Simulation summary

- orthorhombic Rh₂Co₃ [No. 69], at a pressure of 5 GPa: r²SCAN mean density of states in a window of roughly ±0.2 eV centred on E_F 1.115 states/eV per atom, spin polarization around the Fermi energy -50.19 %, largest on-site spin moment 2.047 Bohr magnetons
- CrAg3 [Pm-3m]: r2SCAN+SOC calculated energy gap 0.0 eV
- L12 TiPd₃ [No. 221], +2.4% (111) biaxial strain: GGA-PBEsol (remark: without LO-TO splitting) top zone-centre optical mode 215 cm-1
- orthorhombic Al₄InP₂Sb₃ [No. 44], +1.5% axial strain along [001] at fixed cross-section: HSE calculated lowest direct band-gap energy E_dir 1.379 eV, strain energy 1.803 meV atom⁻¹, uniaxial stress (tension positive) 1.432 GPa
- ScAuIn5 [P4/mmm], -1% uniaxial strain along [001]: WC mean density of states in a window of roughly ±0.2 eV centred on E_F 0.438 states/eV per atom
- monoclinic Na₂AuCoO₄ [No. 6], at a pressure of 2 GPa: DD-r2SCANH net magnetization 0.0 Bohr magnetons per atom
- Cr3MnSe8 [R-3m], -1.5% biaxial strain in the (0001) plane: PBEsol+DMFT largest persistent d-electron local moment in the paramagnet 3.012 Bohr magnetons, largest equal-time local magnetic moment of any d shell 3.276 Bohr magnetons
- orthorhombic In₅Au₂SnSb [No. 44]: r²SCAN mean atomic volume 27 Å³/atom
- rhombohedral Nb₂PtCo₃ [No. 166]: MACE-MPA-0 (machine-learned potential) (remark: without LO-TO splitting) top zone-centre optical mode 293 cm-1
- delafossite CuInO₂: r2SCAN+rVV10 mean atomic volume 14 Å³/atom; vs lab value: volume = 13.60 Å³/atom (diffraction)
- orthorhombic Ga₄Al₃N₃As₄ [No. 44]: HSE calculated lowest direct band-gap energy E_dir 0.712 eV
- cubic Mo [No. 227]: GGA-PBEsol mean atomic volume 16 Å³/atom; vs lab value: Mo (Im-3m): volume = 15.58 Å³/atom (diffraction)
- RuCu3Al3 [R3m]: HISS calculated energy gap 0.0 eV
- tetragonal UAsSb [No. 129]: PBEsol+D3(BJ) mean density of states in a window of roughly ±0.4 eV centred on E_F 1.931 states/eV per atom, largest on-site spin moment 1.606 Bohr magnetons
- trigonal InAl₃P₄ [No. 156]: GFN1-xTB (tight binding) mean atomic volume 23 Å³/atom
- trigonal Zn₄S₂SeTe [No. 156]: Stillinger-Weber (force field) mean atomic volume 23 Å³/atom
- RuRhCo2Al4 [I4/mmm]: BEEF-vdW heat of formation -0.8 eV atom⁻¹
- orthorhombic Nb₂WMoSe₈ [No. 25]: r2SCAN+D3(BJ) mean atomic volume 21 Å³/atom
- trigonal H₂Ca₂O₃ [No. 164], uniaxial strain ε = -1.6% along [112̄0]: r2SCAN+rVV10 (remark: doubtful) harmonic average of the effective mass of holes over crystal directions 1.496 m_e
- tetragonal CeFeSi [No. 129], +2.25% (001) biaxial strain: GGA-PBEsol calculated energy gap 0.0 eV
- orthorhombic Cu₂CdTiSe₂Te₂ [No. 42]: mTASK calculated energy gap 0.7 eV
- cubic SmNiO₃ [No. 221], input structure in space group P4/mmm: LDA mean density of states in a window of roughly ±0.2 eV centred on E_F 1.823 states/eV per atom, spin polarization around the Fermi energy 89.48 %, largest on-site spin moment 5.155 Bohr magnetons
- monoclinic FeV₂TeS₅ [No. 8], keeping the FeNb₂TeS₅ lattice: r2SCAN+rVV10 (remark: doubtful) mean density of states in a window of roughly ±0.2 eV centred on E_F 0.303 states/eV per atom, spin polarization around the Fermi energy -72.38 %, largest on-site spin moment 2.746 Bohr magnetons
- CoPt3Al2 [P4mm]: MACE-MPA-0 (machine-learned potential) frequency of the lowest Γ-point optical mode (negative values denote imaginary frequencies) 40.84 cm-1